At the GGA-PBEsol level, WCrCN (I-4m2) (at 2 GPa) shows a lattice constant a of 4.202 Å, a lattice constant c of 8.446 Å, a density of 11.66 g/cm³, a mean distance to the nearest neighbour of 2.060 Å, a shortest distance from C to its first shell of neighbours of 2.046 Å and a longest distance from C to its first shell of neighbours of 2.177 Å. According to GGA-PBEsol, LuIn2Ga (P4/mmm) has a lattice constant a of 4.369 Å, a lattice constant c of 4.487 Å, a density of 9.195 g/cm³ and a mean distance to the nearest neighbour of 3.090 Å. According to GGA-PBE, ordered Zr0.25Ti0.75O2 (C222, #21) (-2.4% uniaxial strain along [001]) has a lattice constant a of 5.503 Å, a lattice constant b of 10.11 Å, a lattice constant c of 5.325 Å, a density of 4.067 g/cm³, a mean distance to the nearest neighbour of 1.948 Å and a shortest distance from Ti to its first shell of neighbours of 1.921 Å. At the GGA-PBE level, ordered Hf0.5Zr0.5N (P-6m2, #187) (+3% biaxial strain in the (11-20) plane) shows a lattice constant a of 3.231 Å, a lattice constant c of 5.633 Å, a density of 9.931 g/cm³, a mean distance to the nearest neighbour of 2.287 Å, a shortest distance from Zr to its first shell of neighbours of 2.315 Å and a longest distance from Zr to its first shell of neighbours of 2.384 Å. At the r²SCAN level, KCu4Se3 (P4/mmm, #123) shows a lattice constant a of 3.968 Å, a lattice constant c of 9.872 Å, a density of 5.664 g/cm³ and a mean distance to the nearest neighbour of 2.557 Å. Experimentally, KCu4Se3 (P4/mmm) has a = 4.019, c = 9.72 Å. According to GGA-PBEsol, chalcopyrite AgGaSe2 (I-42d) has a lattice constant a of 5.922 Å, a lattice constant c of 11.11 Å, a density of 5.722 g/cm³ and a mean distance to the nearest neighbour of 2.471 Å. As measured, AgGaSe2 (I-42d) has a = 5.97, c = 10.88 Å (powder XRD) and a density of 5.84 g/cm³ (chalcopyrite, X-ray). At the GGA-PBE level, ZrVMn (Imma, #74) (+1.5% uniaxial strain along [010]) shows a lattice constant a of 5.049 Å, a lattice constant b of 5.256 Å, a lattice constant c of 7.005 Å, a density of 7.042 g/cm³, a mean distance to the nearest neighbour of 2.646 Å and a shortest distance from Mn to its first shell of neighbours of 2.524 Å. According to r²SCAN+rVV10, V2OTeI2 (P4mm, #99) (at 2 GPa) has a lattice constant a of 3.856 Å, a lattice constant c of 8.759 Å, a density of 6.365 g/cm³, a mean distance to the nearest neighbour of 2.496 Å, a shortest distance from V to its first shell of neighbours of 1.945 Å and a longest distance from V to its first shell of neighbours of 1.945 Å. According to PBE+U, GdFe4Al (P6/mmm) has a lattice constant a of 8.893 Å and a lattice constant c of 3.957 Å. According to GGA-PBEsol, Fe3CoPd4Ni4 (Pmm2, #25) has a lattice constant a of 3.623 Å, a lattice constant b of 3.632 Å, a lattice constant c of 11.10 Å, a density of 10.09 g/cm³, a mean distance to the nearest neighbour of 2.551 Å and a shortest distance from Co to its first shell of neighbours of 2.547 Å. According to GGA-PBE, Ti3MoSi3Ge (Pm, #6) (+3% biaxial strain in the (001) plane) has a lattice constant a of 5.168 Å, a lattice constant b of 3.739 Å, a lattice constant c of 6.885 Å, a density of 5.324 g/cm³, a mean distance to the nearest neighbour of 2.535 Å and a shortest distance from Mo to its first shell of neighbours of 2.587 Å. At the GGA-PBEsol level, PdNi (R-3m, #166) (-0.75% biaxial strain in the (0001) plane) shows a lattice constant a of 2.631 Å, a lattice constant c of 12.59 Å, a density of 10.90 g/cm³, a mean distance to the nearest neighbour of 2.590 Å, a shortest distance from Pd to its first shell of neighbours of 2.590 Å and a longest distance from Pd to its first shell of neighbours of 2.631 Å. At the r²SCAN level, Al2NP (R3m) (Pm order with 50% unlike pairs) shows a lattice constant a of 3.519 Å, a lattice constant c of 17.00 Å, a density of 2.734 g/cm³ and a mean distance to the nearest neighbour of 2.027 Å. At the PBE+D3(BJ) level, SrPbAsI (Pmm2) shows a lattice constant a of 4.343 Å, a lattice constant b of 5.021 Å, a lattice constant c of 8.313 Å, a density of 4.550 g/cm³ and a mean distance to the nearest neighbour of 2.942 Å. According to GGA-PBEsol, ordered In0.5Al0.5P (P3m1, #156) has a lattice constant a of 4.009 Å, a lattice constant c of 19.68 Å, a density of 3.705 g/cm³, a mean distance to the nearest neighbour of 2.427 Å, a shortest distance from In to its first shell of neighbours of 2.496 Å and a longest distance from In to its first shell of neighbours of 2.546 Å. According to r²SCAN, LiCdH2 (P4/mmm, #123) (at 10 GPa) has a lattice constant a of 3.766 Å, a lattice constant c of 2.839 Å, a density of 5.004 g/cm³ and a mean distance to the nearest neighbour of 2.002 Å. According to PBE+U, Rb2NaCo3F12 (C2/m, #12) has a lattice constant a of 12.44 Å, a lattice constant b of 7.496 Å, a lattice constant c of 7.265 Å and a β of the conventional cell of 122.8 °. According to GGA-PBEsol, HfSiC2 (R3m) has a lattice constant a of 3.281 Å, a lattice constant c of 16.68 Å, a density of 7.384 g/cm³ and a mean distance to the nearest neighbour of 1.964 Å. According to GGA-PBE, SmMn6Sn6 (P6/mmm) has a lattice constant a of 5.472 Å and a lattice constant c of 9.010 Å. As measured, it has a = 5.549, c = 9.044 Å (powder XRD refinement). According to GGA-PBEsol, Hf3NiSi4 (Pm, #6) has a lattice constant a of 5.083 Å, a lattice constant b of 3.771 Å, a lattice constant c of 6.706 Å, a density of 9.290 g/cm³, a mean distance to the nearest neighbour of 2.468 Å and a β of the conventional cell of 100.8 °. At the r²SCAN level, VNbCN (P3m1, #156) (-3% biaxial strain in the (0001) plane) shows a lattice constant a of 2.851 Å, a lattice constant c of 5.350 Å, a density of 7.489 g/cm³, a mean distance to the nearest neighbour of 2.086 Å, a shortest distance from C to its first shell of neighbours of 2.041 Å and a longest distance from C to its first shell of neighbours of 2.164 Å. According to PBE+D3(BJ), ordered BiTe0.5Se0.5 (P3m1, #156) (-3% uniaxial strain along [1-100]) has a lattice constant a of 4.237 Å, a lattice constant c of 23.44 Å, a density of 8.378 g/cm³, a mean distance to the nearest neighbour of 2.998 Å, a shortest distance from Bi to its first shell of neighbours of 2.874 Å and a longest distance from Bi to its first shell of neighbours of 3.373 Å. According to r²SCAN, Na2Hf3Cl8 (R3m) (+1.5% biaxial strain in the (11-20) plane) has a lattice constant a of 7.117 Å, a lattice constant c of 21.03 Å, a density of 4.728 g/cm³, a mean distance to the nearest neighbour of 2.614 Å, a shortest distance from Cl to its first shell of neighbours of 2.527 Å and a longest distance from Cl to its first shell of neighbours of 2.852 Å. At the GGA-PBE level, FeWSn2 (P21) shows a lattice constant a of 5.330 Å, a lattice constant b of 5.117 Å, a lattice constant c of 5.337 Å, a density of 10.91 g/cm³, a mean distance to the nearest neighbour of 2.675 Å and a β of the conventional cell of 93.57 °.